DFT results

Crystal & Space group & Case & Theory & Remark & Effective mass of electrons [m0] & experimental value \\
\hline
CdCs$_{2}$I$_{6}$Sn & P4/m, no. 83 & - & PBE & - & 0.36 & - \\
ordered Na$_{0.5}$Li$_{0.5}$AlO$_{2}$ & Pc, no. 7 & -1% biaxial strain parallel to (100) & WC & - & 0.44 & - \\
Al$_{3}$O$_{6}$Y & R3, no. 146 & ε_[0001] = +0.8%, uniaxial & r2SCAN & - & 0.47 & - \\
MgPbSeTe & P3m1, no. 156 & at p = 3 GPa & PBEsol & doubtful & 0.38 & - \\
wurtzite zinc sulfide & - & - & PBE & - & 0.18 & electron mass = 0.28 m_e (experimental value quoted from Madelung's 1992 compilation) \\
MgZnO2 & Ima2 & +2.25% uniaxial strain along [010], other dimensions held & vdW-DF-C09 & - & 0.24 & - \\
H$_{6}$Li$_{2}$O$_{10}$SSe & P1, no. 1 & - & rev-vdW-DF2 & - & 0.89 & - \\
CaSrTi2O6 & P4/mmm & at 3 GPa & r2SCAN & - & 0.59 & - \\
O$_{5}$Pb$_{2}$W & C2/m, no. 12 & - & PBEsol & - & 1.08 & - \\
ordered MoS$_{0.5}$Se$_{1.5}$ & P3m1, no. 156 & ε$_{biax}$ = +2% in the (0001) plane, all other strains zero & GFN1-xTB (tight binding) & doubtful: it relaxed to a cell whose proportions differ from the given one's by over 8% & 0.88 & - \\
Na3BN2 & P21/c & +0.8% biaxial strain in the (100) plane & PBEsol & - & 0.45 & - \\
Ge$_{2}$O$_{8}$SnTi & Cmm2, no. 35 & - & PBEsol & - & 0.95 & - \\
Sr2WTeO8 & I-4 & - & LAK & - & 0.96 & - \\
LaNb$_{2}$O$_{8}$Y & P2, no. 3 & +0.75% biaxial strain parallel to (100) & r2SCAN & - & 1.94 & - \\
Nb$_{2}$O$_{9}$PbSb$_{2}$ & I4/mmm, no. 139 & - & PBE+D3(BJ) & - & 0.47 & - \\
CPbSiTe & R3m, no. 160 & - & r2SCAN+rVV10 & - & 0.28 & - \\
1T-SSeSn & - & uniaxial ε_[11-20] = +3.6%, ε$_{⊥}$ = 0 & PBEsol+D3 & - & 0.30 & - \\
YTaO$_{4}$ (yttrium tantalate) & Cmmm, no. 65 & - & r2SCAN & doubtful & 0.90 & - \\
ScPS$_{4}$ (scandium thiophosphate) & I-4, no. 82 & - & r2SCAN & - & 1.38 & - \\
ordered Na$_{0.5}$Li$_{0.5}$NbO$_{3}$ & R3, no. 146 & +2% biaxial strain parallel to (0001) & r2SCAN & - & 1.15 & - \\
Mg2SnSiN4 & I-4 & - & LDA & - & 0.28 & - \\
SnGeO2 & Cmc21 & - & TASK & - & 0.46 & - \\
Ag$_{2}$BaS$_{2}$ & P-3m1, no. 164 & - & PBE+D3(BJ) & - & 0.15 & - \\
Hf$_{2}$O$_{6}$PbSr & P4/mmm, no. 123 & - & vdW-DF-cx & doubtful & 0.84 & - \\